DFT results

TASK predicts that LiCuGa$_2$Se$_2$S$_2$ (C2) (+1.2% (010) biaxial strain) has a computed smallest direct gap of 2.237 eV. HSE06 gives VCu$_3$ (I4/mmm) a computed band gap of 0.0 eV. HSE06 predicts that Hf4Se7S (Cm) has a computed smallest direct gap of 1.246 eV. M06 gives Mg$_3$BN$_3$ (P4/mmm) (ε_[110] = -2.4%, uniaxial) a computed band gap of 2.5 eV. AM05 predicts that ordered In$_{0.25}$Ga$_{0.75}$As (Pmm2) (+0.5% (010) biaxial strain) has a volume of 25 Å³ per atom. r2SCAN+D3(BJ) predicts that Li$_3$VO$_4$ (I$\bar{4}$2m) has a mean electronic relative permittivity of 3.083, a long-wavelength refractive index (mean over directions) of 1.756 and a birefringence (extraordinary less ordinary index) of -0.002. PBEsol gives PtZnF6 (R-3, #148) (using the PtHgF6 cell parameters) a computed smallest direct gap of 1.654 eV. PBEsol predicts that Na$_2$InGaSe$_4$ (I$\bar{4}$) (remark: without LO-TO splitting) has a top optical phonon of 248 cm⁻¹. PBEsol gives YScAl$_2$N$_4$ (C2/m) (+2.4% (010) biaxial strain) (remark: without LO-TO splitting) a top optical phonon of 645 cm⁻¹. PBEsol predicts that LaAuZnAl$_2$ (I$\bar{4}$m2) has a lowest optical phonon at the zone centre (negative if imaginary) of 45.20 cm⁻¹, a resistivity from phonons at 300 K (in the basal plane) of 20.25 μΩ cm, a resistivity from phonons at 300 K (along c) of 17.16 μΩ cm, an electron-phonon coupling constant λ of 0.416 and an electrons' mean free path at 300 K of 7.609 nm. LDA gives Sc$_2$CS (R3m) (+2% (0001) biaxial strain) (remark: doubtful: the gap is so narrow that the bands may be crossed or inverted) a computed smallest direct gap of 0.591 eV. PET-OMat-S (machine-learned potential) predicts that SrAg$_2$GeSi (I4mm) has a shear modulus (Hill average) of 35.23 GPa, a Young's modulus (Hill average) of 89.05 GPa, an elastic constant C11 of 110.2 GPa, an elastic constant C12 of 25.80 GPa, an elastic constant C13 of 47.17 GPa and an elastic constant C33 of 107.2 GPa. rVV10 predicts that NaGaP2Se3S3 (P1) has a lowest optical phonon at the zone centre (negative if imaginary) of 45.06 cm⁻¹. HSE06 gives TaNb2Ti2N5 (P3m1) (remark: doubtful: it includes the strain energy of another functional's geometry) an energy of formation of -1.4 eV per atom. r2SCAN+rVV10 gives La3FeSb (P4mm) a density of states within about 0.2 eV of the Fermi level of 0.778 states/eV per atom. mBEEF gives PdSnF$_6$ (R$\bar{3}$) a volume of 16 Å³ per atom. r2SCAN+SOC predicts that Au$_3$SbSe$_4$ (I$\bar{4}$2m) has a density of states within about 0.2 eV of the Fermi level of 0.399 states/eV per atom. HSE06 predicts that YVO$_4$ (P2/c) (using the InVO$_4$ cell parameters) has a mean distance to the nearest neighbour of 1.794 Å and a mean distance from the Y site to its 6 nearest neighbours of 2.277 Å. HSEsol+SOC predicts that Ta$_5$W (P2/m) has a density of states within about 0.4 eV of the Fermi level of 0.925 states/eV per atom. Experiment gives LiBeP (P4/nmm) a volume of 13.15 Å³/atom (diffraction). r2SCAN gives LiBeP (P6$_3$/mmc) a volume of 14 Å³ per atom. HSE06 gives LaThN$_2$I (P2$_1$/m) a lowest optical phonon at the zone centre (negative if imaginary) of 33.07 cm⁻¹. HSE06 predicts that CsNdSe$_2$ (R$\bar{3}$m) (using the CsNdS$_2$ cell parameters) has a net moment of 0.8 μB per atom. LDA gives ordered BeSe$_{0.5}$S$_{0.5}$ (Cmmm) a mean electron mass of 0.60 electron masses. r2SCAN+D3(BJ) gives gamma-KNO$_3$ a mean electron mass of 2.94 electron masses. vdW-DF3-opt2 gives Au$_3$Zn (I4/mmm) a density of states within about 0.2 eV of the Fermi level of 0.310 states/eV per atom and a mean Fermi velocity of 11.32 10⁵ m/s. PBEsol gives TiPdPtAu (I$\bar{4}$m2) a resistivity at 300 K of 10 μΩ cm. PBEsol gives In5N2P2As (R3m) (+2.4% biaxial strain in the (0001) plane) a volume of 22 Å³ per atom. Experimentally, AlRu (Pm-3m) has a bulk modulus of 208 GPa (polycrystal, experimental column of Table 8). PET-OMAD-S (machine-learned potential) gives B2 AlRu (Pm$\bar{3}$m) a bulk modulus of 205 GPa. rev-vdW-DF2 gives Zr$_2$CuZn$_6$ (P6/mmm) (using the Zr$_2$AgZn$_6$ cell parameters) a density of states within about 0.2 eV of the Fermi level of 0.596 states/eV per atom. r2SCAN+rVV10 gives Sc$_2$TiMnAu$_8$ (I4/mmm) a volume of 17 Å³ per atom. LDA predicts that ScBrI2 (Cm) has an energy of formation of -1.6 eV per atom. HSE06 gives Rb$_2$CaCl$_2$I$_2$ (I4/mmm) (-1% (001) biaxial strain) a computed smallest direct gap of 5.230 eV.